Crystal & Symmetry & System & lab value & Theory & Remark & Result \\
\hline
tetragonal TiPbCaSrO6 & No. 82 & (001) biaxial strain, ε = -0.75% & - & GGA-PBEsol & - & lattice parameter along the a axis 5.548 Å; c 8.209 Å; density 6.294 g/cm^3; average distance from each atom to its closest neighbor 2.075 Å; shortest Ti–X distance (X in the first shell) 1.942 Å; maximum distance from Ti to its first-shell neighbors 1.956 Å \\
tetragonal InCuFeCr & No. 99 & pressurized to 2 GPa & - & GGA-PBEsol & not the ground state & lattice parameter along the a axis 3.105 Å; c 5.735 Å; density 8.598 g/cm^3; average distance from each atom to its closest neighbor 2.539 Å; shortest Cu–X distance (X in the first shell) 2.510 Å; maximum distance from Cu to its first-shell neighbors 3.105 Å \\
trigonal Mo2SSe2Te & No. 156 & P3m1 atomic arrangement with 23% mixed pairs & - & rev-vdW-DF2 & - & lattice parameter along the a axis 3.328 Å; c 13.13 Å; density 6.716 g/cm^3; average distance from each atom to its closest neighbor 2.535 Å \\
InBAlN3 & P21 & -1.2% uniaxial strain along [010] & - & GGA-PBEsol & - & lattice parameter along the a axis 5.333 Å; b-axis length 4.779 Å; c 5.336 Å; density 5.479 g/cm^3; average distance from each atom to its closest neighbor 1.731 Å; shortest B–X distance (X in the first shell) 1.584 Å \\
Ti3Mo3Al2C4 & P3m1 & at 10 GPa & - & r²SCAN & - & lattice parameter along the a axis 2.988 Å; c 18.37 Å; density 6.238 g/cm^3; average distance from each atom to its closest neighbor 2.193 Å; shortest C–X distance (X in the first shell) 2.051 Å; maximum distance from C to its first-shell neighbors 2.193 Å \\
orthorhombic InTlAsBr & No. 69 & (001) biaxial strain, ε = +3% & - & GGA-PBE & - & lattice parameter along the a axis 7.471 Å; b-axis length 11.56 Å; c 11.99 Å; density 6.076 g/cm^3; average distance from each atom to its closest neighbor 2.943 Å; shortest In–X distance (X in the first shell) 2.678 Å \\
orthorhombic Ir3RuO8 & No. 65 & - & - & GGA-PBE & - & lattice parameter along the a axis 6.413 Å; b-axis length 6.414 Å; c 6.348 Å; density 10.25 g/cm^3; average distance from each atom to its closest neighbor 1.975 Å \\
LuV4Co3O12 & C2/m & - & - & PBE+U & - & lattice parameter along the a axis 10.54 Å; b-axis length 7.442 Å; c 7.458 Å; interaxial angle β in the conventional cell 134.9 ° \\
monoclinic ordered Ge0.25Si0.75O2 & No. 5 & (001) biaxial strain, ε = +0.8% & - & DFT-LDA & - & lattice parameter along the a axis 7.004 Å; b-axis length 6.994 Å; c 6.832 Å; density 2.827 g/cm^3; average distance from each atom to its closest neighbor 1.623 Å; shortest Si–X distance (X in the first shell) 1.609 Å \\
Ta2AsP & Imm2 & +1.6% biaxial strain in the (100) plane & - & GGA-PBEsol & - & lattice parameter along the a axis 3.307 Å; b-axis length 3.444 Å; c 11.64 Å; density 11.72 g/cm^3; average distance from each atom to its closest neighbor 2.548 Å; shortest Ta–X distance (X in the first shell) 2.518 Å \\
trigonal Zn4Cd3MgO8 & No. 156 & - & - & GGA-PBE & - & lattice parameter along the a axis 3.397 Å; c 22.43 Å; density 5.562 g/cm^3; average distance from each atom to its closest neighbor 2.030 Å; shortest Zn–X distance (X in the first shell) 1.974 Å; maximum distance from Zn to its first-shell neighbors 2.056 Å \\
tetragonal ordered BaSe0.5S0.5 & No. 123 & (001) biaxial strain, ε = +1.2% & - & GGA-PBEsol & - & lattice parameter along the a axis 4.623 Å; c 6.439 Å; density 4.653 g/cm^3; average distance from each atom to its closest neighbor 3.220 Å; shortest S–X distance (X in the first shell) 3.220 Å; maximum distance from S to its first-shell neighbors 3.269 Å \\
trigonal AlFeNAs & No. 156 & - & - & GGA-PBE & not the ground state & lattice parameter along the a axis 3.417 Å; c 6.252 Å; density 4.511 g/cm^3; average distance from each atom to its closest neighbor 2.048 Å \\
trigonal Zn2CaP2 & No. 164 & (0001) biaxial strain, ε = -1% & unstrained Zn2CaP2 (trigonal P-3m1 Zintl phase): a = 4.038, c = 6.836 Å (powder X-ray diffraction refinement) & GGA-PBEsol & - & lattice parameter along the a axis 3.947 Å; c 6.771 Å; density 4.232 g/cm^3; average distance from each atom to its closest neighbor 2.489 Å; shortest Ca–X distance (X in the first shell) 2.886 Å; maximum distance from Ca to its first-shell neighbors 2.886 Å \\
Hf4ZrW3C8 & Cm & -1.2% biaxial strain in the (001) plane & - & GGA-PBEsol & - & lattice parameter along the a axis 20.58 Å; b-axis length 3.147 Å; c 5.586 Å; density 13.39 g/cm^3; average distance from each atom to its closest neighbor 2.198 Å; shortest W–X distance (X in the first shell) 2.123 Å \\
orthorhombic WV2CN2 & No. 38 & (001) biaxial strain, ε = +1.5% & - & GGA-PBEsol & - & lattice parameter along the a axis 2.755 Å; b-axis length 2.840 Å; c 14.27 Å; density 9.691 g/cm^3; average distance from each atom to its closest neighbor 2.099 Å; shortest V–X distance (X in the first shell) 2.074 Å \\
4Hb-TaSe2 & P63/mmc & -1.2% biaxial strain in the (0001) plane & unstrained TaSe2 (2H, P63/mmc): density = 8.66 g/cm³; unstrained TaSe2 (4H(b), P63/mmc): a = 3.46, c = 25.18 Å & PBE+D3(BJ) & - & lattice parameter along the a axis 3.386 Å; c 24.67 Å; density 9.189 g/cm^3; average distance from each atom to its closest neighbor 2.587 Å; shortest Ta–X distance (X in the first shell) 2.585 Å; maximum distance from Ta to its first-shell neighbors 2.588 Å \\
stannite Cu2CdSnS4 & I-42m & +1.2% biaxial strain in the (001) plane & unstrained Cu2CdSnS4 (tetragonal, I-42m): a = 5.586 Å, density = 4.77 g/cm³ (calculated from X-ray cell) & r²SCAN & - & lattice parameter along the a axis 5.652 Å; c 10.70 Å; density 4.725 g/cm^3; average distance from each atom to its closest neighbor 2.365 Å; shortest Sn–X distance (X in the first shell) 2.440 Å; maximum distance from Sn to its first-shell neighbors 2.440 Å \\
monoclinic NiNaSe2 & No. 15 & (001) biaxial strain, ε = +2% & - & GGA-PBEsol & - & lattice parameter along the a axis 7.010 Å; b-axis length 10.06 Å; c 5.231 Å; density 4.707 g/cm^3; average distance from each atom to its closest neighbor 2.491 Å; shortest Ni–X distance (X in the first shell) 2.281 Å \\
trigonal PdK2C2 & No. 164 & under uniaxial strain of +2.4% in the [0001] direction & unstrained PdK2C2 (P-3m1): a = 5.076 Å (4 K, neutron powder diffraction) & GGA-PBE & - & lattice parameter along the a axis 5.141 Å; c 5.412 Å; density 2.797 g/cm^3; average distance from each atom to its closest neighbor 2.133 Å; shortest C–X distance (X in the first shell) 1.279 Å; maximum distance from C to its first-shell neighbors 1.279 Å \\
HT-lithium cobaltate & - & - & a = 2.816, c = 14.05 Å (layered α-NaFeO2 type (HT), powder, hydrothermally synthesised, XRD), density = 5.05 g/cm³ (layered rhombohedral) & GGA-PBE & - & lattice parameter along the a axis 2.848 Å; c 14.01 Å; density 4.956 g/cm^3; average distance from each atom to its closest neighbor 1.977 Å; shortest O–X distance (X in the first shell) 1.933 Å; maximum distance from O to its first-shell neighbors 2.107 Å \\
rhombohedral ordered In0.75Ga0.25As & No. 160 & under uniaxial strain of +1.2% in the [0001] direction & - & GGA-PBE & - & lattice parameter along the a axis 4.294 Å; c 42.66 Å; density 5.220 g/cm^3; average distance from each atom to its closest neighbor 2.612 Å; shortest Ga–X distance (X in the first shell) 2.508 Å; maximum distance from Ga to its first-shell neighbors 2.595 Å \\
trigonal PbSi5 & No. 156 & - & - & GGA-PBEsol & - & lattice parameter along the a axis 3.989 Å; c 9.888 Å; density 4.236 g/cm^3; average distance from each atom to its closest neighbor 2.394 Å; shortest Si–X distance (X in the first shell) 2.336 Å; maximum distance from Si to its first-shell neighbors 2.649 Å \\
galena (PbS) & Fm-3m & - & a = 5.926 Å (galena, synthetic, undoped), density = 7.5 g/cm³ (cubic) & GGA-PBEsol & - & lattice parameter along the a axis 5.904 Å; density 7.723 g/cm^3; average distance from each atom to its closest neighbor 2.952 Å; shortest Pb–X distance (X in the first shell) 2.952 Å; maximum distance from Pb to its first-shell neighbors 2.952 Å \\